{"formula": "TiRu7", "sg": "Cmm2", "xc": "DFT (PBEsol)", "density of states within about 0.2 eV of the Fermi energy [states/eV per atom]": 0.884, "Voigt–Reuss–Hill shear modulus [GPa]": 172.1, "E_Hill [GPa]": 435.9, "VRH Poisson's ratio": 0.267, "polycrystalline longitudinal sound velocity [km/s]": 6.830, "aggregate shear-wave velocity VS [km/s]": 3.852}
{"formula": "Cd3HgSTe3", "sg": "P3m1", "xc": "PET-MAD-S 1.6 (machine-learned potential)", "bulk modulus B0 [GPa]": 41}
{"formula": "Ag2PbBr4", "sg": "C2/m", "xc": "r2SCAN meta-GGA", "unit cell dimension a [Å]": 12.67, "lattice constant b [Å]": 4.538, "lattice constant c [Å]": 7.882, "crystallographic density Dx [g/cm³]": 5.566, "⟨dNN⟩ [Å]": 2.703, "β (conventional cell) [degrees]": 102.3}
{"formula": "Y3AlN4", "sg": "R3m", "xc": "SevenNet-0 (machine-learned potential)", "formation enthalpy [eV atom⁻¹]": -1.34}
{"formula": "zinc-blende BP", "sg": "F-43m", "experiment": "highest zone-centre phonon 794 cm⁻¹ (zinc blende, 300 K, Raman scattering)", "xc": "HSE06 hybrid DFT", "remark": "without LO-TO splitting", "ω_max(Γ) [cm⁻¹]": 842}
{"formula": "VPdNi", "sg": "P-6m2", "xc": "HSE06 hybrid DFT", "remark": "without LO-TO splitting", "ω_max(Γ) [cm⁻¹]": 263}
{"formula": "ZrGa2Al", "sg": "I-4m2", "xc": "r2SCAN meta-GGA", "room-temperature resistivity [micro-ohm cm]": 12.9}
{"formula": "Tl2WCl6", "sg": "Fm-3m", "xc": "DFT-LDA", "density of states within about 0.2 eV of the Fermi energy [states/eV per atom]": 1.125}
{"formula": "CuAl2-type In2Cu", "sg": "I4/mcm", "xc": "DFT-LDA", "lowest zone-centre optic mode frequency (negative when imaginary) [cm⁻¹]": 73.64}
{"formula": "Cs3RbAu4", "sg": "Pm-3m", "xc": "DFT (PBEsol)", "mean atomic volume [Å^3/atom]": 44.2}
{"formula": "Sr2CuO2Cl", "sg": "R-3m", "xc": "DFT-LDA", "bulk modulus B0 [GPa]": 64}
{"formula": "delafossite YCuO2", "sg": "R-3m", "case": "(11-20) in-plane biaxial strain of +2%", "xc": "r2SCAN meta-GGA", "mean atomic volume [Å^3/atom]": 15.7}
{"formula": "YGa3N4", "sg": "R3m", "xc": "DD-RSH-CAM", "computed direct gap Eg,dir [eV]": 2.793}
{"formula": "Zr3Ti6CN2", "sg": "C2/m", "case": "(001) in-plane biaxial strain of +1.6%", "xc": "DFT (PBEsol)", "mean atomic volume [Å^3/atom]": 15.3}
{"formula": "Li2RhGa", "sg": "F-43m", "experiment": "a = 6.032 Å", "xc": "r2SCAN meta-GGA", "crystallographic density Dx [g/cm³]": 5.902, "⟨dNN⟩ [Å]": 2.573, "unit cell dimension a [Å]": 5.943, "average Rh-site bond length (8 nearest neighbors) [Å]": 2.573}
{"formula": "Cs4ZnAs2", "sg": "R-3m", "xc": "DFT (PBEsol)", "elastic stiffness coefficient c33 [GPa]": 31.28, "elastic stiffness coefficient c44 [GPa]": 3.90, "VRH Poisson's ratio": 0.302, "polycrystalline longitudinal sound velocity [km/s]": 2.293, "aggregate shear-wave velocity VS [km/s]": 1.220, "Debye temperature ΘD from the average sound velocity [K]": 115.3}